crystal, symmetry, functional, atomic volume [A^3/atom], expt.
tetragonal Zn₄Al, I4/m, DFT-r2SCAN, 14.8, -
monoclinic BaCa₂MgCl₈, P2/m, r2SCAN+rVV10, 27.9, -
orthorhombic BaInBi₃, Pmn2₁, r2SCAN+rVV10, 35.6, -
monoclinic LiPaI₆, C2, r2SCAN+rVV10, 40.1, -
orthorhombic Y₆Al₂Sb, Immm, DFT-r2SCAN, 28.2, -
triclinic C₅H₁₆N₂O₁₀Te₂V₂, P-1, r2SCAN+U+rVV10, 10.1, "volume 10.32 Å³/atom (100 K, diffraction)"
tetragonal Ti₃Nb, I4/mmm, DFT-r2SCAN, 17.6, -
hexagonal BaYZn₄, P6/mmm, DFT-r2SCAN, 23.9, -
tetragonal Fe₃CoPd₁₂, P4/mmm, DFT-r2SCAN, 14.4, -
rhombohedral Y₂Mg₃Cu, R-3m, DFT-r2SCAN, 23.3, -
YZnGa2Al, I-4m2, DFT-r2SCAN, 18.4, -
monoclinic Ce₃Pm₂HoN₆, C2/m, DFT-r2SCAN, 16.0, -
trigonal K₄Pu₂Br₉, P-3c1, r2SCAN+U, 39.3, -
tetragonal Ca₅PtAg₄, P4/mmm, DFT-r2SCAN, 24.0, -
rhombohedral Ag₅IO₆, R-3c, DFT-r2SCAN, 13.6, volume 13.63 Å³/atom (diffraction)
tetragonal WNi₂Cu, P4/mmm, DFT-r2SCAN, 12.0, -
MgMn2WO6, P21/c, r2SCAN+U, 10.7, -
monoclinic Ca₂Cu₂ThS₅, C2/m, DFT-r2SCAN, 21.3, -
monoclinic Cu₂AgZn₂, C2/m, DFT-r2SCAN, 13.5, -
orthorhombic Ag₃Au₈In₂, Cmmm, DFT-r2SCAN, 20.1, -
orthorhombic Cs₃AcO₃, Imma, r2SCAN+rVV10, 27.1, -
hexagonal Sc₃Ni₂RuGa₃, P-62m, DFT-r2SCAN, 15.7, -
cubic MgZnIn, F-43m, DFT-r2SCAN, 21.6, -
rhombohedral NaAgCl₂, R-3m, DFT-r2SCAN, 21.7, -